First-principles data

* Y2WO6 (I-42m): G0W0 from r²SCAN computed minimum direct gap minus fundamental gap from G0W0, excluding exciton binding 0.21 eV
* silver bismuth sulfide (R3̄m): HSE06 computed direct band gap 1.85 eV, bandgap calculated with spin–orbit coupling (SOC) 0.68 eV [lab value: AgBiS2 (phase not stated): band gap 0.9 eV (reflectivity)]
* ε-Fe₅Al₈: r2SCAN net spin moment 0.00 μB per atom
* Zr₅HgPb₃ (112̄0) (P6₃/mcm): r2SCAN vacuum work function 3.93 eV
* Cu₂MnSiTe₄ (I4̄2m): r2SCAN cell volume per atom 27.2 Å3/atom
* CoPd₈ (I4/mmm), j: 0.0, double counting: fixed, bands: pbesol, kelvin: 600: PBEsol+DMFT at 600 K with J = 0 eV and a fixed double counting, paramagnetic DMFT gap in the paramagnetic phase 0.0 eV, ratio of the DMFT effective mass to the band mass 1.58, electronic specific heat coefficient γ per formula unit from dynamical mean-field theory 104.8 mJ/(mol K²), maximum persistent local moment μ_loc (one Cartesian component, paramagnetic DMFT) 0.76 μ_B, largest unscreened (instantaneous) local moment along one axis within DMFT 1.35 μ_B
* mercury(II) molybdate (C2/c): AFQMC on cohesion (with the RPA's size correction) E_coh (AFQMC) 4.51 eV atom⁻¹, relative correlation contribution to the cohesive energy 63.6 %
* W2Al (I4/mmm), (103) surface: r2SCAN vacuum work function 4.66 eV
* LiCa₂ (P4/nmm): r2SCAN cell volume per atom 35.9 Å3/atom
* sodium perrhenate (P2₁/c): HSE06 computed direct band gap 5.79 eV
* NiAs-type manganese telluride: r2SCAN E_f -0.56 eV atom⁻¹ [lab value: formation enthalpy -111.3 kJ/mol, or -0.5768 eV/atom (powder, 298 K, calorimetry)]
* WMn₂B₄ (Immm): r2SCAN E_f -0.39 eV atom⁻¹
* Ag2SiS3 (Cmc21), gap: HSE06, wavelength: 589, thickness: 500: r²SCAN with independent particles and HSE06's gap, where absorption reaches 1 per μm (remark: by direct transitions alone, 0.50 eV above the indirect gap) absorption onset (α = 1 μm⁻¹) 2.85 eV
* MnTi2S6 (C2/m), (001) surface: r2SCAN surface energy γ 0.04 J m⁻²
* KCoH3 (P63/mmc): r2SCAN (remark: the magnetic order is undecided) net spin moment 0.00 μB per atom
* Ba₂MgTeO₆ (Fm3̄m): r2SCAN net spin moment 0.00 μB per atom
* diamond cubic silicon: r²SCAN+rVV10 cell volume per atom 20.1 Å3/atom [lab value: volume 20.02 Å³/atom (diffraction)]
* Co2GeP (Pmn21), (001) surface, no spin: r2SCAN surface energy γ 1.99 J m⁻²
* C6H6O8N4 (P21/c): r²SCAN+rVV10 net spin moment 0.00 μB per atom
* K2PO3F (Pnma): r2SCAN E_f -2.61 eV atom⁻¹
* NdNiSn (Pnma), double counting: fixed, bands: pbesol, kelvin: 600: PBEsol+DMFT at 600 K with a fixed double counting (remark: 4f levels left out) magnetic-ion share of the DMFT DOS at the gap edge where that share is smaller (0 if gapless or if a wide band sets the gap) 0.00 %
* Ti₅Si₄ (210) (P4₁2₁2): r2SCAN surface energy γ 2.13 J m⁻²
* YAuS₂ (P6₃/mmc): HSE06 Young's modulus (Y) 36.7 GPa, modulus of rigidity (G) 13 GPa, B0 60 GPa
* BaGe₆N₈ (Imm2): diffusion Monte Carlo on cohesion (with LDA's fixed nodes) DMC cohesive energy 4.66 eV atom⁻¹
* Tc2Si (I4/mmm): r2SCAN bulk modulus K 298 GPa
* MoZn₇ (Fm3̄m): the RPA on formation and cohesion (on r²SCAN's orbitals) cohesive energy E_coh from ACFDT-RPA 1.80 eV atom⁻¹, formation energy from exact exchange plus RPA correlation (EXX+RPA) -0.037 eV atom⁻¹
* NbCuSi (111) (P4/nmm): r2SCAN surface energy γ 1.95 J m⁻²
* ScMn₂ (Cmcm): r2SCAN bulk modulus K 66 GPa
* CuMn2O6 (Pnnm), double counting: following, bands: r2scan, kelvin: 600: r²SCAN+DMFT at 600 K, paramagnetic paramagnetic bandgap Eg calculated with DMFT 0.0 eV, maximum persistent local moment μ_loc (one Cartesian component, paramagnetic DMFT) 2.50 μ_B, largest unscreened (instantaneous) local moment along one axis within DMFT 2.87 μ_B
* LaNiIn₄ (110) (Cmcm), ISPIN = 1: r2SCAN surface energy γ 0.93 J m⁻²
* Sc₂SnO₂ (I4/mmm): r2SCAN D_calc 4.68 g/cm3, energy above the convex hull of competing phases 82 meV atom⁻¹, atomization energy per atom 6.08 eV atom⁻¹, DOS at EF 0.17 per eV per atom
* BaIn₂P₂ (P2₁/m): r²SCAN+rVV10 E_f -0.77 eV atom⁻¹